formula, symmetry, system, functional, remark, cell volume per atom [A^3/atom], measured
ordered Ga₀.₈Al₀.₂P, Imm2, -, PET-OMat-S (machine-learned potential), -, 20.9, -
AlGa₂NP₂, I4̄m2, +3% uniaxial strain parallel to [001], r2SCAN meta-GGA, -, 17.2, -
Ta₃N₂S, P6₃/mmc, -, MACE-MPA-0 (machine-learned potential), -, 12.2, -
Sn₄Hg₂Se₅Te, P3m1, -, DFT-LDA, -, 25.2, -
SiS2, Pna21, -, PET-OMAD-S (machine-learned potential), -, 21.6, SiS2 (I-42d): volume = 21.34 Å³/atom (diffraction)
Zn₃Pd₂, R3̄m, -, MS-B86bl, -, 14.1, -
Al₂InScN₄, R3̄m, (0001) plane strained biaxially by -2.4%, r2SCAN meta-GGA, -, 9.7, -
Ge₂MnSe₄, R3̄m, 1 GPa, rVV10, -, 22.7, -
Ni₂ZrSr, P4/mmm, -, GGA-PBEsol, -, 19.1, -
SrHSCl, P6₃mc, -, r2SCAN meta-GGA, -, 26.9, -
anti-La2O3-type Mg₃Sb₂, -, +1% uniaxial strain parallel to [0001], DFT-LDA, -, 25.5, unstrained Mg3Sb2 (P-3m1): volume = 26.18 Å³/atom (diffraction)
ZnRuHf₂, P4/mmm, -, r2SCAN meta-GGA, -, 17.3, -
MoWTaSi₆, Fmm2, -, PET-MAD-S 1.6 (machine-learned potential), -, 13.6, -
ScGa2AlO6, C2/m, -, r2SCAN meta-GGA, -, 10.2, -
RuTa₅, P4/mmm, -, GGA-PBEsol, -, 16.8, -
AlB₂N₃, Imm2, (010) plane strained biaxially by +1%, r2SCAN meta-GGA, -, 7.4, -
SnTaSSe₃, P3m1, -, r²SCAN+D3(BJ), -, 23.0, -
ordered Hg₀.₅Zn₀.₅Te, I4̄2d, 3 GPa, N12, -, 29.7, -
Rh₂CaO₆, P3̄1m, -, DFT-LDA, doubtful, 11.8, -
Al₂PtIr, Pmmm, -, mBEEF, -, 13.6, -
Zn₂Cd₂Mg₂SeS₅, P1, -, r2SCAN meta-GGA, -, 23.0, -
Pd₃Co, P4/mmm, (001) plane strained biaxially by -2%, HSE06 hybrid DFT, -, 14.3, -
InGa₂NSb₂, Cm, -, r2SCAN meta-GGA, -, 23.5, -
Al₂In₃As₃P₂, R3m, -, GGA-PBEsol, -, 24.9, -